compound & space group & functional & volume [Å³ per atom] & expt. \\
\hline
trigonal Ir2CoAl & P3m1 & PBEsol & 13.1 & - \\
monoclinic AcHO2 & P21/m & PBEsol & 14.5 & - \\
Mg2V3O8 & C2/m & HSE06 & 10.2 & - \\
orthorhombic BaSr2LaRuZnO8 & Amm2 & HSE06 & 14.3 & - \\
tetragonal Co2AgAl3 & P4/mmm & HISS & 12.9 & - \\
monoclinic VB & P21/m & MACE-MPA-0 (machine-learned potential) & 9.2 & VB (Cmcm): volume 9.43 Å³/atom (diffraction) \\
orthorhombic Ga3PAs2 & C2221 & HSE06 & 22.0 & - \\
FeB-type HfSi & - & PBEsol & 16.7 & volume 16.97 Å³/atom (diffraction) \\
La5YP2S4 & P1 & r²SCAN & 25.5 & - \\
Ba3Sr3Ir3Al2Ga & Cm & SG4 & 33.8 & - \\
orthorhombic Pd6NiIn5 & Immm & r²SCAN & 16.7 & - \\
monoclinic BiMoN3 & C2/c & PBEsol & 16.0 & - \\
tetragonal HfTiZnGa & I-4m2 & r2SCAN+SOC & 16.6 & - \\
hexagonal Mg2Tl & P-62m & r²SCAN & 23.1 & - \\
tetragonal La4Ag3Au & P4/mmm & r²SCAN & 27.5 & - \\
trigonal BaRu2O6 & P-31m & PBEsol & 14.5 & - \\